We ran HSE06@PBE on Ga₂Al₃NP₄ (Cm) and found that its calculated lowest direct bandgap is 1.976 eV. When the (100) surface of W4Re (C2/m) (6.5 Å film) is calculated with EAM (force field), the surface energy per unit area is 2.9 J/m^2. When the (110) surface plane of potassium triselenide (K₂Se₃) (Cmc2₁) (6.0 Å film) is calculated with DFT-PBE, the EA is 2.7 eV. When RuGeO₄(010) surface (Cmmm) (12.7 Å film) is calculated with DFT-PBEsol, the work function Φ is 6.2 eV. When Cu₂InAlO₄(010) surface (C2/m) (7.7 Å film) is calculated with DFT-PBE, the EA is 4.4 eV. We ran PBE+D3(BJ) on the (110) surface of zinc-blende GaP (F-43m) (5.8 Å film) and found that its E_vac − E_VBM is 5.4 eV. Experimentally, the (110) surface of GaP (F-43m) has an ionisation energy of 6.01 eV ((110) face). When Ga₁₀P₈SbAs (Pm) is calculated with HSE06@PBE, the calculated bandgap is 1.0 eV. When LaY₂ScO₆ (R3) is calculated with DFT-PBE, the electron effective mass is 0.89 m_0. When WVC (P3m1) is calculated with TPSS, the electronic density of states near the Fermi level (within about 0.4 eV) is 0.468 states/eV per atom. We ran PET-MAD-S 1.6 (machine-learned potential) on PtPdGeSi (Pmc2₁) and found that its average volume per atom is 16 Å³ per atom. We ran DFT-PBEsol on Pb₂Bi₂Te₅(010) surface (Cm) (12.7 Å film) and found that its average distance from each atom to its closest neighbor is 2.986 Å, its distance between the top and bottom atomic planes of the slab is 10.59 Å and its minimum atomic pair distance r_min is 2.906 Å. We ran DFT-HSE06 on SrBi₂O₆(11-20) surface (P-31m) (8.4 Å film) and found that its EA is 5.8 eV. We ran HSEsol on rock salt tin telluride(001) surface (16.0 Å film) and found that its EA is 3.9 eV. Experimentally, SnTe (cubic, Fm-3m) has an electron affinity of 4.5 eV (298 K). When Al₅Sb₂P₂As (C2) is calculated with DFT-PBE, the mass per unit volume is 3.458 g/cm3, the average distance from each atom to its closest neighbor is 2.463 Å, the a is 13.01 Å, the b-axis lattice constant is 5.834 Å, the lattice constant c is 9.206 Å and the angle between the a and c axes of the conventional cell is 134.9 deg. When LiMg7 (Im-3m) is calculated with MEAM (force field), the incompressibility is 34 GPa. We ran GFN1-xTB (tight binding) on a substitutional boron impurity at the carbon site (B_C) in Si₃C (P-1) (1 in 8) and found that its electronic density of states near the Fermi level (within about 0.4 eV) is 0.122 states/eV per atom.